Computed values

compound; symmetry; case; functional; formation energy from the elements [eV atom⁻¹]; measured
monopotassium phosphate (KH2PO4); I4cm, no. 108; -; r2SCAN+rVV10; -1.96; KH2PO4 (I-42d): formation enthalpy -1568.3 kJ/mol (298 K)
TaHfMnO6; Pc, no. 7; -; PBE; -2.67; -
cesium tetrafluoroarsenite (CsAsF4); C2, no. 5; -; r2SCAN+rVV10; -2.60; -
LuRh4Zn3; Im-3m; -; r²SCAN; -0.58; -
Al4Li; F-43m, no. 216; -; r²SCAN; 0.22; -
GdCsGeS4; P21, no. 4; -; r2SCAN+rVV10; -1.50; -
VCrCl4; P2/m, no. 10; -; r2SCAN+U; -1.44; -
Al2NiRe; I4/mmm, no. 139; -; r²SCAN; -0.34; -
K2Bi2MnTe5; Cm; -; r²SCAN; -0.68; -
IrSeI; P213; -; optB86b-vdW; 0.12; -
SrGeB2Se6; P32, no. 145; -; PBEsol; -0.55; -
Ga4IrRhLi; P4/mmm, no. 123; -; r²SCAN; -0.52; -
IrLaRbO6; F-43m, no. 216; -; PBE; -1.47; -
K3BP2; C2/c; -; HSE06; -0.44; -
NiFe2O4; Pmma; -; r²SCAN; -1.52; NiFe2O4 (cubic, Fd-3m): formation enthalpy -1077 kJ/mol
ZrPaAs2; P4/nmm, no. 129; -; r²SCAN; -1.21; -
Tl2HgTe4; I-42d; no spin; r2SCAN+rVV10; -0.08; -
CsSbOF4; Imma, no. 74; -; r²SCAN; -2.58; -
LiNa4B3O6; Im-3m, no. 229; -; PBE; -1.73; -
MnCoSe2; Cm, no. 8; -; r2SCAN+rVV10; -0.54; -
Rb3Pt2Sc3S10; Cm; -; r2SCAN+rVV10; -1.48; -
AlPt2NaO6; C2/m, no. 12; -; r2SCAN+rVV10; -1.50; -
Lu5Sn3; P63/mcm; -; r²SCAN; -0.74; -
NbTaO2N2; Pc, no. 7; -; r2SCANh; -2.10; -
Au2HgS2; C2/m, no. 12; -; r2SCAN+rVV10; -0.14; -
CaScSiB7; Pmc21; -; r²SCAN; -0.45; -
Pt5InAs; P4/mmm; -; PBE; -0.22; -
cesium hexachloroplutonate(IV) (Cs2PuCl6); P-3m1, no. 164; -; r2SCAN+rVV10; -2.35; formation enthalpy -1950 kJ/mol (298 K, solution calorimetry in aqueous acid)
SnLi4; R-3m, no. 166; -; r²SCAN; -0.37; -
LiCdI3; R3m; -; r2SCAN+rVV10; -0.93; -
thallium cobalt trichloride (TlCoCl3); P63/mmc, no. 194; -; r2SCAN+U; -1.11; -
Tl2BaSe2O8; R-3m, no. 166; -; r²SCAN; -1.36; -